Simulation summary

WC gives TlInCuCl2Br2 [Cmcm] a theoretical VBM–CBM gap of 0.00 eV.
HSEsol predicts that C10H12P2O4 [P-1] (0.5 GPa) has a theoretical VBM–CBM gap of 4.63 eV.
rVV10 gives C16H4Cl4Bi4 [P-1] a theoretical VBM–CBM gap of 0.00 eV.
r2SCANh gives C2F3N [Cmc21] (3 GPa) a theoretical VBM–CBM gap of 8.35 eV.
DFT-HSE06 gives In7GaAs4P4 [Pm] a theoretical VBM–CBM gap of 0.83 eV.
SOGGA11 gives TiNbC [P3m1] (P3m1 ordering, 50% unlike pairs) a theoretical VBM–CBM gap of 0.00 eV.
DFT-HSE06 gives SnCd2STe2 [P-3m1] a theoretical VBM–CBM gap of 0.00 eV.
DFT-HSE06 gives CaSnN2 [Pmmn] (lattice parameters set to CaTiN2 values) a theoretical VBM–CBM gap of 1.93 eV. Measurements on unstrained CaSnN2 (R-3m) find a band gap of 2.3 eV (UV-vis diffuse reflectance).
DFT-PBEsol gives Ag9Cu [P4/m] (-3% (100) biaxial strain) a theoretical VBM–CBM gap of 0.00 eV.
DFT-r2SCAN predicts that IrCr2BiO8 [Cmmm] (remark: doubtful) has a theoretical VBM–CBM gap of 0.00 eV.
DFT-r2SCAN gives Y2InGa2N5 [I4mm] a theoretical VBM–CBM gap of 0.83 eV.
HSE03+SOC predicts that Pt2PbSi2 [P63/mmc] has a theoretical VBM–CBM gap of 0.00 eV.
HSEsol+SOC gives Pd6CuAuIn2 [P-1] (-1.6% (001) biaxial strain) a theoretical VBM–CBM gap of 0.00 eV.
mBEEF gives Ca4Hf3O10 [I4/mmm] a theoretical VBM–CBM gap of 4.14 eV.
DFT-HSE06 predicts that Hf4GaSe8 [F-43m] (lattice parameters set to Hf4GaS8 values) has a theoretical VBM–CBM gap of 0.00 eV.
DFT-HSE06 predicts that Cs3RbRhO4 [Cm] has a theoretical VBM–CBM gap of 2.43 eV.